DFT results

According to HSE, the (100) surface of Rb4OBr2 (space group I4/mmm) (10.8 Å film) has a calculated band-gap energy of 1.8 eV.
According to r2SCAN+SOC, a W_Hf center in In₂Pt₄HfSc (space group P6̄m2) (1 in 4) has a density of states within about 0.4 eV of the Fermi energy of 0.470 states/eV per atom.
At the HSE level, a neutral N vacancy (site 1 of 8) in ScGa5Al2N8 (space group Cm) (32-atom cell, from the pure elements) (remark: doubtful: it includes the strain energy of another functional's geometry) shows a formation energy of 4.6 eV.
According to r2SCAN+rVV10, In₃NiPt₂La₃(101̄0) (space group P6̄2m) (13.1 Å film) has a WF of 2.8 eV.
According to WC, Pt₂La₅(001) (space group C2/c) (10.8 Å film) (remark: doubtful: it includes the strain energy of another functional's geometry) has an E_surf of 1.1 J m⁻².
At the r²SCAN level, TeSe(010) (space group P2₁2₁2₁) (13.1 Å film) (remark: doubtful: it includes the strain energy of another functional's geometry) shows an E_surf of 0.1 J m⁻².
According to HSE, Ag substituting for Ta in TaAs (space group I41md) (1 in 18) (remark: doubtful: it includes the strain energy of another functional's geometry) has a ΔE_sub of 3.9 eV.
According to WC, Ag2CdSiS3Se (space group Cm) (remark: doubtful: it includes the strain energy of another functional's geometry) has a ΔE_f of -0.4 eV atom⁻¹.
At the r²SCAN level, Rh₄MgSr₂As₃ (space group C222) shows a density of states within about 0.4 eV of the Fermi energy of 0.526 states/eV per atom.
According to r2SCAN+D3(BJ)-ATM, a Si_Cd center in hexagonal cadmium telluride (1 in 18) has a calculated maximum gap around the Fermi energy of 0.650 eV and a calculated electronic gap between occupied and empty levels of 0.650 eV. Measurements on CdTe (P63mc) find a band gap of 1.47 eV (film, UV-Vis absorption).
At the HISS+SOC level, AlBiTe₃(110) (space group P2₁/m) (11.1 Å film) shows a calculated band-gap energy of 1.2 eV.
At the r²SCAN level, Sn₂Pd₆Te (space group P6̄2m) shows a unit-cell parameter a of 7.453 Å and a cell length c of 3.245 Å.
At the HSE level, VHfO₄(010) (space group P2/c) (15.3 Å film) shows an electron affinity of 4.9 eV.
According to rev-vdW-DF2, a Ga_Cd center (next to 1 Se and 5 Te) in ordered CdSe₀.₅Te₀.₅ (space group P4/nmm) (12.5% Ga) has a density of states within about 0.4 eV of the Fermi energy of 0.273 states/eV per atom.
According to rev-vdW-DF2, Y2ScGa9 (space group P4/mmm) has a density of states within about 0.4 eV of the Fermi energy of 0.375 states/eV per atom.
According to r²SCAN, AuO(001) (space group C2/c) (10.2 Å film) has an avg. NN distance r_NN of 1.984 Å, a slab thickness between the outermost nuclei of 8.959 Å and a separation of the closest pair of atoms of 1.949 Å.